Calculated properties

| Compound | Space group | Case | Theory | Result | measured |
|---|---|---|---|---|---|
| Ca15PoS14 | Immm | - | r2SCANh | calculated band gap 2.1 eV | - |
| KTa8C8 | I4/mmm | - | revTPSS | volume 13 Å³/atom | - |
| V8GaSi7As8 | P-4m2 | - | DFT-r2SCAN | calculated band gap 0.0 eV | - |
| Hf3HgB4Bi | P3m1 | - | DFT-PBEsol | formation energy -0.7 eV/atom | - |
| Cu3Ru4O12 | Im-3 | - | DFT-r2SCAN | volume 10 Å³/atom | - |
| In4Te3Se | P2/c | (10-1) surface | r2SCAN+rVV10 | work function 4.4 eV | - |
| Ba9(AsO5)(AsO4)5 | P1 | - | DFT-HSE06 | calculated least direct gap 5.76 eV; calculated band gap with spin-orbit coupling 5.70 eV | - |
| MgZnSi2N4 | Pc | - | r2SCAN+rVV10 | volume 10 Å³/atom | - |
| SrHf2ZrN4 | P2/m | - | DFT-r2SCAN | net magnetic moment 0.0 μB/atom | - |
| Ba11Ca7B12N24 | C2/m | - | DFT-HSE06 | calculated band gap 3.3 eV | - |
| Pb26CrSe27 | I4/mmm | - | DFT-r2SCAN | formation energy -0.7 eV/atom | - |
| TbBiCu2O2S2 | P4mm | - | DFT-HSE06 | volume 16 Å³/atom | - |
| beta-TeO2 | - | - | r2SCAN+D4 | calculated band gap 2.6 eV | optical gap = 3.7 eV (optical absorption) |
| Si3N4 | R3 | - | DFT-r2SCAN | volume 11 Å³/atom | Si3N4 (P63/m): volume = 10.39 Å³/atom (150 K, diffraction) |
| Sr6YAl(BO3)6 | R-3 | - | DD-RSH-CAM with spin-orbit coupling | calculated excess of the least direct gap over the band gap by DD-RSH-CAM 0.01 eV | - |
| TiVN2 | R-3m | - | DFT-PBEsol | density 5.95 g/cm³; energy above competing phases 99 meV/atom; states at Fermi level 0.54 per eV per atom | - |